DFT results

formula	symmetry	system	functional	remark	VBM depth below vacuum [eV]	expt.
AgIn$_2$Te$_3$I(010)	Cm, monoclinic	11.1 Å thick film	DFT-r2SCAN	-	5.18	-
Y$_2$OS$_2$(001)	P2$_1$/c, monoclinic	6.7 Å thick film	HSE03	-	6.51	-
Sr3CaS4	P4/mmm	(110) surface, 8.8 Å film	DFT-PBEsol	-	4.59	-
LiN3	R-3m	(11-20) surface, 8.1 Å film	DFT-PBEsol	-	5.92	-
Pb$_3$SnS$_3$Se(11$\bar{2}$0)	R3m, rhombohedral	8.4 Å thick film	DFT-r2SCAN	-	4.54	-
Li2O	Fm-3m	(311) surface, 13.8 Å film	DFT-HSE06	-	5.12	-
BaVAsO6	P312	(11-20) surface, 7.5 Å film	HISS	-	8.79	-
Rb2NaRhCl6	P-3m1	(11-20) surface, 10.4 Å film	HSEsol	-	6.99	-
NaBaAgSnSe$_4$(100)	I$\bar{4}$, tetragonal	14.8 Å thick film	mBEEF	-	5.85	-
Na$_3$CoO$_2$(100)	P4$_2$/mnm, tetragonal	4.6 Å thick film	DFT-r2SCAN	-	2.27	-
Ga4TeSeS2	-	sheet	DFT (LDA)	doubtful	5.78	-
NaAcTe$_2$	-	(11-20) film, around 9 Å thick, {110} surface in the parent cubic setting, substitutional Bi on the outermost Ac sites	HSEsol	-	5.54	-
Ga$_3$PAs$_2$(110)	C222$_1$, orthorhombic	5.3 Å thick film	HISS+SOC	doubtful: the cells may differ in a second way, such as a distortion that only some of them made, so their differences needn't come from the stated change	5.24	-
MgCd$_2$S$_3$(100)	Cmc2$_1$, orthorhombic	18.4 Å thick film	HSEsol+SOC	-	6.96	-
AgBiSF2	Cmcm	(110) surface, 11.0 Å film	HSE03	-	6.61	-
K5HBr4	I4/mmm	(001) surface, 16.0 Å film	optB88-vdW	-	4.25	-
ZnGeO$_3$(100)	Pnma, orthorhombic	5.1 Å thick film	HSE12s	-	7.58	-
CaAuSb	P63mc	(10-10) surface, 12.1 Å film	DFT-HSE06	-	4.21	-
CdZn$_4$S$_2$Se$_3$(11$\bar{2}$0)	R3m, rhombohedral	4.0 Å thick film	DFT-HSE06	-	6.56	-
InAl2P2As	P63mc	(10-10) surface, 3.5 Å film	PBEsol+D3	-	5.12	-
BaCuSeF	P4/nmm	(100) surface, 8.3 Å film	HISS+SOC	-	4.41	BaCuSeF (P4/nmm): ionisation energy = 5.17 eV (film, XPS/UPS)
NiO$_2$	-	$\mathrm{F_{O}}$ center in a sheet, 1 of 24 replaced	HISS	doubtful: the cell's symmetry or starting geometry may have kept it from a lower structure	9.36	-
CuIn$_2$PSe$_2$(100)	I$\bar{4}$m2, tetragonal	4.1 Å thick film	DFT-PBEsol	-	4.80	-
InSnI$_3$(110)	C2/m, monoclinic	17.2 Å thick film	SOGGA	-	5.43	-
ordered GaP$_{0.5}$As$_{0.5}$	-	(110) film, around 10 Å in thickness	DFT (LDA)	-	5.03	-
Sn$_2$TeS$_6$	P$\bar{3}$1m, trigonal	sheet, 2-layer stack	HSE12s	-	6.44	-
In2Ga2S3Se3	C2	(100) surface, 19.0 Å film	DFT-HSE06	-	6.30	-
K$_2$NaNbSe$_4$(100)	I$\bar{4}$2m, tetragonal	15.9 Å thick film	DFT (LDA)	doubtful: the cells may differ in a second way, such as a distortion that only some of them made, so their differences needn't come from the stated change	5.82	-
PtS2	Pbca	sheet, 4 layers	rev-vdW-DF2	-	5.43	-
LuOBr	R$\bar{3}$m, rhombohedral	sheet, 2-layer stack	MS0	-	7.45	-
K$_2$BeO$_2$(010)	P2$_1$/c, monoclinic	11.5 Å thick film	HSEsol	-	4.22	-
BaSrSbI(11$\bar{2}$0)	R3m, rhombohedral	7.3 Å thick film	DFT-PBEsol	-	3.33	-